[r²SCAN+rVV10] orthorhombic C₂₆H₁₈N₄Ni (Cmc2₁, orthorhombic), at 2 GPa: V/N = 8.2 Å3/atom; vs measured: C26H18N4Ni (Cmc21) at ambient pressure: volume 9.38 Å³/atom (150 K, diffraction)
[HSE06 hybrid DFT] Cd3ZnS2Te2 (R3m), +1% biaxial strain in the (0001) plane, other dimensions held: theoretical lowest direct bandgap = 0.965 eV, E_strained − E_unstrained = 2.009 meV per atom, average in-plane normal stress (+ tensile, − compressive) = 1.098 GPa
[DFT (PBEsol)] tetragonal TaYO₄ (P4̄m2, tetragonal) (remark: without LO-TO splitting): highest optical phonon frequency at Γ = 664 1/cm; vs measured: TaYO4 (M fergusonite (monoclinic)): highest zone-centre phonon 825 cm⁻¹ (Raman-active modes only, Raman spectroscopy)
[r2SCAN meta-GGA] orthorhombic NiPdPtFe₅ (Imma, orthorhombic): theoretical Eg = 0.00 eV
[DFT (PBEsol)] A15 Ti3Ir (Pm-3n): electronic density of states near the Fermi level (within about 0.2 eV) = 1.348 states/eV per atom
[RS-DDH] orthorhombic Bi₂O₂S (Pnnm, orthorhombic), at 4.5 GPa: theoretical Eg = 1.33 eV
[DFT-LDA] hexagonal diamond Si, -3.6% biaxial strain in the (11-20) plane: E_strained − E_unstrained = 34.18 meV per atom, average in-plane normal stress (+ tensile, − compressive) = -7.596 GPa
[HSE06 hybrid DFT] cubic BiSnAu (F4̄3m, cubic) (remark: doubtful: it includes the strain energy of another functional's geometry): relative total energy (I4mm phase taken as zero) = -84.54 meV per atom
[r2SCAN meta-GGA] orthorhombic CoLaH₅ (Immm, orthorhombic), at 6 GPa: theoretical Eg = 0.00 eV
[r²SCAN+rVV10] trigonal Ge₃SSe₂Te₃ (P3m1, trigonal): formation enthalpy = -0.02 eV atom⁻¹
[DFT (PBEsol)] Sc3GaAl2N6 (Cm): theoretical lowest direct bandgap = 2.624 eV
[r2SCAN meta-GGA] cubic CrCs₂Br₆ (Fm3̄m, cubic), +1% uniaxial strain along [110]: V/N = 34.4 Å3/atom
[r2SCAN meta-GGA] Cd3MgS2Te2 (Pmm2), +1.6% biaxial strain in the (100) plane, other dimensions held: E_strained − E_unstrained = 4.431 meV per atom, average in-plane normal stress (+ tensile, − compressive) = 1.649 GPa
[r2SCAN meta-GGA] Cd2Pb3O8 (C2/m): formation enthalpy = -1.07 eV atom⁻¹
[DFT-LDA] CuP2CrSe6 (C2): maximum local spin moment = 2.698 Bohr magnetons
[DFT (PBEsol)] C15 ZrCo2 (Fd-3m): ν_VRH = 0.297, polycrystalline longitudinal elastic wave velocity vl = 6.165 km s⁻¹, shear sound speed (polycrystalline) = 3.312 km s⁻¹, Debye temperature from elastic constants = 467.2 K; vs measured: Debye temperature 420 K (from elastic constants)
[PBEsol+SOC] trigonal MnLiKCl₆ (P312, trigonal): net magnetization = 0.33 Bohr magnetons per atom
[HSE06 hybrid DFT] rhombohedral ordered Hg₀.₆Zn₀.₄S (R3m, rhombohedral), -1% biaxial strain in the (11-20) plane: theoretical lowest direct bandgap = 1.029 eV, E_strained − E_unstrained = 1.665 meV per atom, average in-plane normal stress (+ tensile, − compressive) = -1.071 GPa
[DFT (PBEsol)] rhombohedral Cr₂SrKRbO₈ (R3m, rhombohedral), +4.5% biaxial strain in the (0001) plane, other dimensions held: E_strained − E_unstrained = 15.19 meV per atom, average in-plane normal stress (+ tensile, − compressive) = 3.152 GPa
[DFT (PBEsol)] tetragonal FeGeAl (I4mm, tetragonal): net magnetization = 0.33 Bohr magnetons per atom
[DFT (PBEsol)] Ag4Ir5 (I4/mmm): theoretical Eg = 0.00 eV
[HSE06 hybrid DFT] trigonal Sn₃MoS₇Te (P3m1, trigonal): theoretical Eg = 0.00 eV
[TASK] rhombohedral Sn₂GeS₆ (R3̄, rhombohedral): theoretical lowest direct bandgap = 2.060 eV
[r2SCAN meta-GGA] tetragonal Pd₃Co₄ (I4/mmm, tetragonal): theoretical Eg = 0.00 eV